Simulation summary

BN (space group P-6m2), +2% biaxial strain in the (0001) plane, other dimensions held; LDA (remark: doubtful); mh* (harmonic average over directions) 0.939 m_0
cubic TiHfLaKO₆ (space group F4̄3m); GGA-PBEsol (remark: doubtful); mh* (harmonic average over directions) 1.281 m_0
goethite (HFeO2) (space group Pnma), +2% biaxial strain in the (010) plane; GGA-PBE; a-axis lattice constant 10.22 angstrom; lattice constant b 2.988 angstrom; unit cell dimension c 4.748 angstrom; ρ 4.071 g/cc; average nearest-neighbor distance 1.441 angstrom; shortest H nearest-neighbour distance 0.987 angstrom [observed: HFeO2 (Pnma): a = 9.913, b = 3.013, c = 4.58 Å (298 K, diffraction, on the paper's own axes); unstrained HFeO2 (goethite, Pnma): density 4.3 g/cm³ (specific gravity)]
matlockite (PbFCl) (space group P4/nmm), at 4 GPa; revPBE; mh* (harmonic average over directions) 0.879 m_0
cubic SnMg₄SiO₈ (space group F4̄3m); rigid-ion Morse (force field) (remark: without LO-TO splitting); ω_max(Γ) 894 cm⁻¹
GaAl11 (space group Amm2); GGA-PBEsol; cell volume per atom 16.4 Å3/atom
monoclinic InScN₂ (space group C2/m), +2% (001) biaxial strain; PET-MAD-S 1.6+D3(BJ) (machine-learned potential); strain energy per atom 10.30 meV per atom; mean in-plane stress σ∥ (positive = tensile) 6.646 GPa
cubic LiNaSiH₆ (space group F4̄3m), uniaxial [111] strain of -0.5%; PBEsol+D3(BJ); calculated direct gap Eg,dir 1.902 eV
orthorhombic TaZrSiGe (space group Pmm2); PET-MAD-S 1.6 (machine-learned potential); formation energy from the elements -0.36 eV per atom
monoclinic SnTl₂Te₃ (space group C2/m); HSE06@PBE (remark: doubtful: the step to a band edge, which was taken from another method's bands, may not hold here); calculated direct gap Eg,dir 0.490 eV
orthorhombic HfAl₂SrO₆ (space group Imm2); WC (remark: doubtful: it includes the strain energy of another functional's geometry); formation energy from the elements -3.15 eV per atom
tetragonal TaTiO₄ (space group P4̄m2), at 16 GPa; PET-OMat-S (machine-learned potential); cell volume per atom 9.6 Å3/atom
orthorhombic SnNiCu₂ (space group Amm2), uniaxially strained by +2.4% along [010], zero transverse strain; GGA-PBEsol; density of states within about 0.2 eV of the Fermi energy 0.460 states/eV per atom; strain energy per atom 4.135 meV per atom; uniaxial tensile stress (negative in compression) 4.178 GPa
rhombohedral Nb₂Zr₃N₅ (space group R3̄m); rev-vdW-DF2; density of states within about 0.2 eV of the Fermi energy 0.377 states/eV per atom
hexagonal PtWS₄ (space group P6̄m2); r2SCAN+D3(BJ); ρ 7.521 g/cc; average nearest-neighbor distance 2.419 angstrom; a-axis lattice constant 3.261 angstrom; unit cell dimension c 12.16 angstrom; average distance from the Pt site to its 6 nearest neighbors 2.410 angstrom
monoclinic InScYN₃ (space group C2/m); GGA-PBE; calculated direct gap Eg,dir 1.152 eV